Computed values

According to HSE12, copper manganese arsenide (CuMnAs) in P4/nmm ((001) biaxial strain, ε = -1%) (remark: not the ground state; doubtful: it relaxed to a cell whose proportions differ from the given one's by over 8%) has a calculated band-gap energy of 0.00 eV. At the HSE06+D3(BJ) level, 1T-HfS2 in P-3m1 (+1.5% biaxial strain in the (0001) plane, other dimensions held) shows a calculated band-gap energy of 1.95 eV. Measurements on unstrained HfS2 (1T layered, P-3m1) find a band gap of 2.0 eV. At the WC+SOC level, intermetallic Ru2NiAl3 in P-3m1 (at a pressure of 7.5 GPa) shows a calculated band-gap energy of 0.00 eV. At the HSE12s level, bixbyite indium(III) oxide in Ia-3 ((001) biaxial strain, ε = +2.4%) shows a calculated band-gap energy of 2.71 eV. Experimentally, unstrained In2O3 (Ia-3) has a band gap of 2.7 eV (300 K, indirect). At the PBEsol+D3(BJ) level, Ca3 S1 Te2 in I4/mmm shows a calculated band-gap energy of 1.24 eV. At the HSE06 level, RbAsCl3F in P1 (-4.5% biaxial strain in the (001) plane) shows a calculated band-gap energy of 4.68 eV. At the LDA level, Br2 Fr1 K1 Na1 O1 Rb1 in Imm2 shows a calculated band-gap energy of 1.29 eV. According to HSE06, BaSrSbF in P4/nmm has a calculated band-gap energy of 1.46 eV. At the DD-RSH-CAM level, LaSbO4 in I41/a shows a calculated band-gap energy of 6.06 eV. At the r2SCAN level, indium aluminum telluride (InAlTe3) in R32 shows a calculated band-gap energy of 0.00 eV. According to HSE06, intermetallic Au5Cu in P-3m1 has a calculated band-gap energy of 0.00 eV. According to r2SCANh, Ca1 Cu2 S4 Si1 in I-42m has a calculated band-gap energy of 2.89 eV. At the AM05 level, Br1 F3 Pd1 Rb2 in Amm2 shows a calculated band-gap energy of 1.41 eV. At the LC-ωPBE level, Cd1 Ge1 P1 Sb1 in I212121 shows a calculated band-gap energy of 4.70 eV. At the PBEsol level, BaTiIrGa in F-43m shows a calculated band-gap energy of 0.00 eV. According to r2SCAN, rubidium mercury tin telluride (Rb2HgSnTe4) in I-42m has a calculated band-gap energy of 0.42 eV.